Computed values

Compound; Space group; Case; Functional; Remark; Highest Γ-point phonon frequency [1/cm]; experimental value
Cs3RbTe2; P-4m2; -0.75% biaxial strain in the (001) plane; PET-OMat-S (machine-learned potential); without LO-TO splitting; 75; -
L12 VPd3; -; +2.25% uniaxial strain along [111], other dimensions held; MEAM (force field); "not the ground state; without LO-TO splitting"; 247; -
BaFeO3; Pm-3m; -2.25% biaxial strain in the (001) plane, other dimensions held; PET-OMat-S (machine-learned potential); without LO-TO splitting; 477; -
AgCdSbO4; I-4; on the lattice of AgZnSbO4; PBEsol; without LO-TO splitting; 707; -
Hf2PbSiO8; Cmm2; -; PBEsol; without LO-TO splitting; 790; -
SnPtS2TeSe; C2/m; -1.2% uniaxial strain along [010]; rVV10; without LO-TO splitting; 282; -
CaMgK2I6; Pm; on the lattice of CaMgTl2I6; rVV10; without LO-TO splitting; 226; -
La4Se5S; P-1; -; PET-MAD-S 1.6 (machine-learned potential); without LO-TO splitting; 229; -
LaAg2Al2; I4/mmm; at 6 GPa; PET-OMAD-S (machine-learned potential); "doubtful: it relaxed to a cell whose proportions differ from the given one's by over 8%; without LO-TO splitting"; 378; -
rubidium azide; R-3m; -; PET-OMAD-S (machine-learned potential); without LO-TO splitting; 2126; RbN3 (I4/mcm): highest zone-centre phonon 2008 cm⁻¹ (infrared)
tetragonal yttrium oxide fluoride; -; -; PBEsol; without LO-TO splitting; 541; -
Ge2Sn; I-4m2; -; PBEsol; without LO-TO splitting; 247; -
CdZn2O3; Imm2; -; PBEsol; without LO-TO splitting; 528; -
InAlBAs3; Cm; -; PBEsol; without LO-TO splitting; 599; -
B2NP; P-4m2; +3% biaxial strain in the (110) plane, other dimensions held; PET-OMat-S (machine-learned potential); without LO-TO splitting; 908; -
InGa2AlSb4; P3m1; -; HSE06; without LO-TO splitting; 324; -